V6GeGa [Pm-3] | DFT-PBE (remark: doubtful: it includes the strain energy of another functional's geometry) | formation energy: -0.25 eV per atom
Pt (platinum) | DFT-PBE | volume: 15.6 Å³ per atom; vs expt.: volume = 15.08 Å³/atom (diffraction)
Fe4HgPb [P-6m2] | MACE-MPA-0 (machine-learned potential) (remark: without LO-TO splitting) | highest Γ-point phonon frequency: 201 cm⁻¹
orthorhombic GeTi3C3Sn [Pmmm] | DFT-r2SCAN | DOS near EF (about ±0.2 eV): 0.228 states/eV per atom
1T-FeCl2 [P-3m1], -2% biaxial strain in the (0001) plane | rev-vdW-DF2 | volume: 19.7 Å³ per atom; vs expt.: unstrained FeCl2 (R-3m): volume = 21.91 Å³/atom (diffraction)
tetragonal CsInS2 [I4/mcm] | MACE-MPA-0 (machine-learned potential) | bulk modulus: 20 GPa
monoclinic ordered Hf0.5Zr0.5Si0.5Ge0.5 [Pm] | DFT-r2SCAN | formation energy: -0.84 eV per atom
trigonal ZrHf2SSe5 [P3m1], ε = +1% along [0001], all other strain components zero | rVV10 | frequency of the lowest Γ-point optical mode (negative values denote imaginary frequencies): 16.92 cm⁻¹
orthorhombic GaVS4 [Cmcm] | DFT-PBEsol | volume: 20.2 Å³ per atom
trigonal ordered TaW0.5Mo0.5Se4 [P3m1] | DFT (LDA) (remark: doubtful: it includes the strain energy of another functional's geometry) | formation energy: -0.73 eV per atom
Ba2LaRu3O9 [P-3m1] | SCAN (remark: doubtful: the run may have ended in a false, metastable or unconverged electronic or spin state) | DOS near EF (about ±0.4 eV): 0.732 states/eV per atom | largest atomic spin magnetic moment: 0.000 μ_B
tetragonal YFe2B2 [I4/mmm] | r2SCAN+rVV10 | DOS near EF (about ±0.2 eV): 0.489 states/eV per atom | degree of spin polarisation around EF: -43.37 % | largest atomic spin magnetic moment: 1.077 μ_B
Sn2S2SeTe [P3m1], +2% biaxial strain in the (0001) plane, other dimensions held | r2SCAN+rVV10 | DOS near EF (about ±0.2 eV): 0.195 states/eV per atom
hexagonal ZrCo6Ge6 [P6/mmm], +4.5% shear, axes [0001] and [1-100] | PW91 | calculated VBM–CBM gap: 0.00 eV
α-silver orthovanadate, biaxially strained by +3% in the (001) plane, cell otherwise fixed | DFT-PBE | conduction-band effective mass: 2.27 m₀
cubic zirconium oxide [Fm-3m], pressure: 3 GPa | DFT-PBE (remark: without LO-TO splitting) | highest Γ-point phonon frequency: 559 cm⁻¹; vs expt.: ZrO2 (monoclinic, P21/c) at ambient pressure: highest zone-centre phonon = 757 cm⁻¹ (highest Raman-active mode, Raman spectroscopy)
rhombohedral ordered Hf0.5Zr0.25Ti0.25O2 [R3m] | r2SCAN+D3(BJ) | conduction-band effective mass: 2.72 m₀
trigonal CuInSe2 (copper indium selenide) [P3m1] | DFT-PBE | frequency of the lowest Γ-point optical mode (negative values denote imaginary frequencies): 35.25 cm⁻¹
hexagonal GaAlNAs [P-6m2] | DFT-PBE | volume: 17.4 Å³ per atom
GePb3C6 [R3m] | rev-vdW-DF2 | formation energy: 1.14 eV per atom
rhombohedral TaHf4C2N3 [R-3m], ε_biax = +2.4% in the (0001) plane | DFT-PBEsol | length of lattice vector a: 3.264 Å | c-axis lattice parameter: 38.25 Å | volumetric mass density: 13.56 g cm⁻³ | mean NN distance: 2.263 Å | shortest N–neighbor distance in the first coordination shell: 2.261 Å | maximum first-shell N–neighbour separation r_max: 2.319 Å
Hf3Si3N8 [Pm] | DFT-PBEsol | calculated VBM–CBM gap: 2.17 eV
orthorhombic Sb (elemental antimony) [Cmce], pressure: 2 GPa | PBE+D3 | DOS near EF (about ±0.4 eV): 0.338 states/eV per atom
trigonal NbWS3Te [P3m1], ε_biax = -3% in the (0001) plane | PBE+D3(BJ) | volume: 18.4 Å³ per atom
tetragonal Ba2TiSnO6 [P4mm] | DFT-PBE | length of lattice vector a: 5.782 Å | c-axis lattice parameter: 4.215 Å | volumetric mass density: 6.330 g cm⁻³ | mean NN distance: 2.158 Å | shortest Ba–neighbor distance in the first coordination shell: 2.886 Å | maximum first-shell Ba–neighbour separation r_max: 2.989 Å
trigonal Ga6PAs5 [P3m1] | PBE0 | calculated direct band gap: 2.148 eV
tetragonal NaAgLu2O4 [I-4m2] | AM05 | conduction-band effective mass: 0.30 m₀
hexagonal BaBe3O4 [P-62c] | revPBE | elastic stiffness c33: 244.7 GPa | elastic stiffness c44: 52.99 GPa | Voigt-Reuss-Hill Poisson ratio ν_VRH: 0.256 | longitudinal wave velocity of the polycrystalline aggregate: 7.269 km s⁻¹ | transverse wave speed cT in a polycrystalline solid: 4.161 km s⁻¹ | elastic-constant Debye temperature TD: 614.4 K
BiVO4 [P4/nbm], +0.8% uniaxial strain along [100] | DFT-r2SCAN | E_strained − E_unstrained: 0.279 meV atom⁻¹ | uniaxial stress σ (positive in tension): 0.876 GPa
trigonal Pt3S2Se4 [P3m1], ε_biax = +1.5% in the (0001) plane | r2SCAN+D3(BJ)-ATM (remark: doubtful: it relaxed to a cell whose proportions differ from the given one's by over 8%) | volume: 20.5 Å³ per atom
monoclinic ordered Hf0.25Ti0.75O2 [Cm] | DFT-PBEsol | length of lattice vector a: 10.52 Å | b lattice parameter: 3.834 Å | c-axis lattice parameter: 7.633 Å | volumetric mass density: 5.199 g cm⁻³ | mean NN distance: 1.928 Å | β (conventional cell): 111.0 degrees
hexagonal ordered Si0.5Ge0.5 [P-6m2], ε_biax = -1.5% in the (10-10) plane | DFT (LDA) | frequency of the lowest Γ-point optical mode (negative values denote imaginary frequencies): 59.88 cm⁻¹